wolframite-type MgMoO4 [P2/c]; rMGGAC (remark: doubtful); hole effective mass (harmonic mean over directions): 2.973 mₑ
WB2 [R-3m]; r2SCAN; atomic volume: 9.5 Å³ per atom [experimental value: WB2 (P6/mmm): volume = 8.03 Å³/atom (diffraction)]
Al4Ga4Sb5As3 [P3m1], -2.25% biaxial strain in the (11-20) plane; r2SCAN; atomic volume: 25.9 Å³ per atom
Cd5SeTe4 [I-4m2]; PBEsol; lowest ω_opt(Γ) (< 0 if imaginary): 29.24 cm^-1